Calculated properties

Al₅GaP₃Sb₃ (space group Pm, #6), Cd substitutional on Al (site 4 of 5), sublattice concentration 1/20
functional: WC
calculated largest energy gap near the Fermi level: 0.479 eV
calculated HOMO-LUMO energy gap ΔEHL: 0.000 eV

WMo3S3Te5 (space group Pm)
functional: DFT-LDA
calculated largest energy gap near the Fermi level: 0.700 eV
calculated HOMO-LUMO energy gap ΔEHL: 0.700 eV

Ga₄SeS₃ (space group P-6m2, #187), Si substitutional on Ga (site 3 of 4), sublattice concentration 1/32
functional: HSE06+D3(BJ)
calculated largest energy gap near the Fermi level: 1.766 eV
calculated HOMO-LUMO energy gap ΔEHL: 0.000 eV

wolframite-type GaTaO4 (space group P2/c), Hg substituting for Ga, 1 in 4
functional: hybrid DFT (HSE06)
calculated largest energy gap near the Fermi level: 3.293 eV
calculated HOMO-LUMO energy gap ΔEHL: 0.507 eV
total spin magnetic moment of the cell: 1 μB
largest local magnetic moment (spin contribution): 0.261 μB
expt.: undoped GaTaO4 (P2/c): band gap 4.61 eV (powder, diffuse reflectance)

cubic monocalcium silicate perovskite, Co substitutional on Ca, doped with 12.5% cobalt
functional: hybrid DFT (HSE06)
remark: doubtful: the cell's symmetry or starting geometry may have kept it from a lower structure
calculated largest energy gap near the Fermi level: 3.975 eV
calculated HOMO-LUMO energy gap ΔEHL: 3.975 eV
largest local magnetic moment (spin contribution): 2.817 μB

Ca₂LiNTe (space group P4/mmm, #123)
functional: DFT (PBEsol)
calculated largest energy gap near the Fermi level: 0.292 eV
calculated HOMO-LUMO energy gap ΔEHL: 0.292 eV

LaBSiO5 (space group P31), neutral Si interstitial, 24-atom cell
functional: DD-RSH-CAM
calculated largest energy gap near the Fermi level: 4.947 eV
calculated HOMO-LUMO energy gap ΔEHL: 4.947 eV

clinoenstatite-type magnesium metagermanate, B substitutional on Ge, doped with 12.5% boron
functional: hybrid DFT (HSE06)
calculated largest energy gap near the Fermi level: 2.460 eV
calculated HOMO-LUMO energy gap ΔEHL: 2.460 eV
total spin magnetic moment of the cell: 1 μB
largest local magnetic moment (spin contribution): 0.685 μB
expt.: undoped MgGeO3 (Pbca): optical gap 5.68 eV (polycrystal, 295 K, diffuse reflectance)

Mo₃WS₆Te₂ (space group P3m1, #156)
functional: r2SCAN+rVV10
calculated largest energy gap near the Fermi level: 0.419 eV
calculated HOMO-LUMO energy gap ΔEHL: 0.419 eV

Hf2SnSe5Te (space group Cm)
functional: MN15
remark: doubtful
calculated largest energy gap near the Fermi level: 1.932 eV
calculated HOMO-LUMO energy gap ΔEHL: 1.932 eV

BiNa₂SbO₄ (space group C2, #5), N substitutional on O (3-fold site), sublattice concentration 1/16
functional: hybrid DFT (HSE06)
calculated largest energy gap near the Fermi level: 1.361 eV
calculated HOMO-LUMO energy gap ΔEHL: 1.361 eV
total spin magnetic moment of the cell: 1 μB
largest local magnetic moment (spin contribution): 0.324 μB

SrWO₄ (strontium tungsten oxide) (space group C2/c, #15), vanadium substitutional on Sr, sublattice concentration 1/4
functional: hybrid DFT (HSE06)
remark: doubtful
calculated largest energy gap near the Fermi level: 3.364 eV

InGaN2 (space group Amm2), neutral N vacancy (site 4 of 5), 32-atom cell
functional: DFT (PBEsol)
calculated largest energy gap near the Fermi level: 1.215 eV
calculated HOMO-LUMO energy gap ΔEHL: 0.000 eV
expt.: In0.5Ga0.5N (alloy, wurtzite, P63mc): band gap 1.75 eV (film, 295 K, optical absorption)

Ga₄SrBaO₈ (space group Imm2, #44), Pb substitutional on Ga, sublattice concentration 1/8
functional: r2SCAN0
remark: doubtful
calculated largest energy gap near the Fermi level: 2.380 eV

Sn2S3Te, sheet
functional: hybrid DFT (HSE06)
calculated largest energy gap near the Fermi level: 1.311 eV
calculated HOMO-LUMO energy gap ΔEHL: 1.311 eV

AlGaMg₃N₄ (space group Cc, #9)
functional: hybrid DFT (HSE06)
calculated largest energy gap near the Fermi level: 3.353 eV
calculated HOMO-LUMO energy gap ΔEHL: 3.353 eV

trirutile nickel tantalate, Cd substitutional on Ta, sublattice concentration 1/8
functional: hybrid DFT (HSE06)
remark: doubtful
calculated largest energy gap near the Fermi level: 0.823 eV

La3CuGeS7 (space group P63)
functional: hybrid DFT (HSE06)
calculated largest energy gap near the Fermi level: 2.713 eV
calculated HOMO-LUMO energy gap ΔEHL: 2.713 eV
expt.: band gap 2.57 eV (hexagonal, approximate value)

Ca₂SnO₄ (dicalcium stannate) (space group Pbam, #55), In substitutional on Ca, sublattice concentration 1/8
functional: AM05
calculated largest energy gap near the Fermi level: 2.339 eV
calculated HOMO-LUMO energy gap ΔEHL: 0.000 eV
expt.: undoped Ca2SnO4 (Pbam): band gap 5.05 eV

Bi₆As₂SbS₁₁ (space group Cm, #8), dopant pair: middle
functional: PBE0-1/3
calculated largest energy gap near the Fermi level: 2.073 eV
calculated HOMO-LUMO energy gap ΔEHL: 2.073 eV

Au₂KPSe₄ (space group I222, #23)
functional: AK13
calculated largest energy gap near the Fermi level: 1.743 eV
calculated HOMO-LUMO energy gap ΔEHL: 1.743 eV

Ti₂HfGeO₈ (space group Cm, #8), In substitutional on Ti (5-fold site), sublattice concentration 1/6
functional: DD-r2SCANH
calculated largest energy gap near the Fermi level: 4.060 eV
calculated HOMO-LUMO energy gap ΔEHL: 4.060 eV
total spin magnetic moment of the cell: 1 μB
largest local magnetic moment (spin contribution): 0.879 μB

ZnO2 (space group Pa-3), Mg substituting for Zn, 25% Mg
functional: GW (G0W0@r2SCAN)
calculated largest energy gap near the Fermi level: 5.649 eV
calculated HOMO-LUMO energy gap ΔEHL: 5.649 eV
expt.: ZnO2 (Pa-3): band gap 4.6 eV (nanostructure, optical absorption)

CuKS (space group P6₃/mmc, #194)
functional: hybrid DFT (HSE06)
calculated largest energy gap near the Fermi level: 1.676 eV
calculated HOMO-LUMO energy gap ΔEHL: 1.676 eV

Al₂PSb (space group R3m, #160), neutral Al monovacancy (next to 3 P and 1 Sb), 72-atom simulation cell
functional: hybrid DFT (HSE06)
remark: doubtful
calculated largest energy gap near the Fermi level: 0.597 eV
calculated HOMO-LUMO energy gap ΔEHL: 0.000 eV

Zn₂Cd₂S₃Se (space group Fmm2, #42)
functional: hybrid DFT (HSE06)
calculated largest energy gap near the Fermi level: 2.258 eV
calculated HOMO-LUMO energy gap ΔEHL: 2.258 eV

BiInTl₂Br₆ (space group R3, #146), Zn substitutional on Tl (site 2 of 2), sublattice concentration 1/8
functional: DFT (PBEsol)
calculated largest energy gap near the Fermi level: 1.024 eV
calculated HOMO-LUMO energy gap ΔEHL: 0.000 eV

paraelectric antimony sulphoiodide (space group Pnma, #62), neutral native Sb interstitial, 24-atom simulation cell
functional: r2SCAN+rVV10
calculated largest energy gap near the Fermi level: 0.574 eV
calculated HOMO-LUMO energy gap ΔEHL: 0.000 eV
expt.: undoped SbSI (paraelectric, Pnma): optical gap 1.95 eV (300 K, optical absorption edge)

GaBiO₃ (space group Cm, #8)
functional: hybrid DFT (HSE06)
calculated largest energy gap near the Fermi level: 3.473 eV
calculated HOMO-LUMO energy gap ΔEHL: 3.473 eV

AlAuS₂ (space group C2/c, #15), Hg substitutional on Al, doped with 8.33% mercury
functional: hybrid DFT (HSE06)
calculated largest energy gap near the Fermi level: 1.365 eV
calculated HOMO-LUMO energy gap ΔEHL: 0.000 eV

wurtz-stannite Cu₂MgSiS₄, As substitutional on S (site 2 of 3), sublattice concentration 1/16
functional: hybrid DFT (HSE06)
calculated largest energy gap near the Fermi level: 2.406 eV
calculated HOMO-LUMO energy gap ΔEHL: 0.000 eV
expt.: undoped Cu2MgSiS4 (Pmn21): band gap 3.2 eV (powder, UV/Vis/NIR diffuse reflectance)

IrPTe (space group Pca21)
functional: B3PW91
calculated largest energy gap near the Fermi level: 1.832 eV
calculated HOMO-LUMO energy gap ΔEHL: 1.832 eV